Computed values

Cu2WS2Se2 (P2), +4.5% uniaxial strain along [010] by rev-vdW-DF2 → average volume per atom 23.4 Å3/atom
Ga2O2Se (I4/mmm, No. 139) by LDA → average volume per atom 13.0 Å3/atom
TlIn3As4 (P3m1, No. 156) by PBEsol → average volume per atom 28.7 Å3/atom
tulameenite (FePt2Cu) by PBEsol → average volume per atom 13.4 Å3/atom
K2Cd3Te4 (P-43m, No. 215), external pressure of 1 GPa by PET-OMAD-S (machine-learned potential) → average volume per atom 37.2 Å3/atom
TaNbSe5 (Pmn21, No. 31) by PBE → average volume per atom 37.1 Å3/atom
B2 MgAg (Pm-3m) by SCAN → average volume per atom 17.5 Å3/atom [measured: volume = 18.16 Å³/atom (diffraction)]
ordered Sn0.25Si0.75O2 (C2, No. 5) by PBE → average volume per atom 16.4 Å3/atom
ReMoS2Se2 (P3m1, No. 156) by PBE+D3(BJ) → average volume per atom 18.1 Å3/atom
MgCrO4 (Cmcm, No. 63) by PBEsol → average volume per atom 12.1 Å3/atom [measured: volume = 11.78 Å³/atom (diffraction)]
ordered PtSSe0.5Te0.5 (Cm, No. 8) by PBE+D3(BJ) → average volume per atom 19.7 Å3/atom
AuTe2I (Pmma, No. 51) by PET-OMAD-S (machine-learned potential) → average volume per atom 29.9 Å3/atom [measured: volume = 30.24 Å³/atom (diffraction)]
CaAg3 (I4/mmm) by PBEsol → average volume per atom 19.5 Å3/atom
YCoGa5 (P4/mmm, No. 123), external pressure of 6 GPa by PBEsol → average volume per atom 15.9 Å3/atom
NbMo3N4 (P-6m2, No. 187), P-6m2 ordering, 6% unlike pairs by PBE → average volume per atom 10.3 Å3/atom
Cu2SnS3 (Cm, No. 8), +1% axial strain in the [100] direction by SevenNet-l3i5 (machine-learned potential) → average volume per atom 20.7 Å3/atom [measured: unstrained Cu2SnS3 (Cc): volume = 20.11 Å³/atom (diffraction)]